First-principles data

| Compound | Symmetry | Case | lab value | Theory | Remark | Volume [Å³ per atom] |
|---|---|---|---|---|---|---|
| Ti$_{3}$SeO$_{5}$ | P31m, no. 157 | - | - | rVV10 | - | 15.2 |
| SrPdRuGe$_{2}$ | F222, no. 22 | - | - | r2SCAN meta-GGA | - | 19.4 |
| CsPbI$_{3}$ | Cmcm, no. 63 | - | CsPbI3 (Pnma): volume = 44.39 Å³/atom (293 K, diffraction) | r2SCAN meta-GGA | - | 47.0 |
| MgO$_{2}$ | Immm, no. 71 | - | - | PET-OMat-S (machine-learned potential) | - | 9.8 |
| Al$_{3}$P$_{2}$As | C222, no. 21 | at 4.5 GPa | - | GFN1-xTB (tight binding) | - | 20.3 |
| CsBrF$_{6}$ | R$\bar{3}$m, no. 166 | +2.25% biaxial strain in the (11-20) plane | unstrained CsBrF6 (R-3): volume = 17.48 Å³/atom (diffraction) | r2SCAN+D4 | - | 18.9 |
| CaTl$_{2}$SiSe$_{4}$ | I$\bar{4}$2m, no. 121 | - | - | DFT-LDA | - | 25.3 |
| KBrCl2 | R-3m | - | - | vdW-DF2 | doubtful: it relaxed to a cell whose proportions differ from the given one's by over 8% | 40.0 |
| In$_{2}$LuAlSe$_{6}$ | R3, no. 146 | - | - | r2SCAN+SOC | - | 24.7 |
| Ti$_{2}$VB$_{6}$ | P6/mmm, no. 191 | - | - | r2SCAN meta-GGA | - | 8.2 |
| Ta$_{2}$NbN$_{3}$ | P6$_{3}$/mmc, no. 194 | - | - | BEEF-vdW | - | 11.0 |
| NaAuBaSe$_{2}$ | P2/c, no. 13 | - | - | optPBE-vdW | - | 30.6 |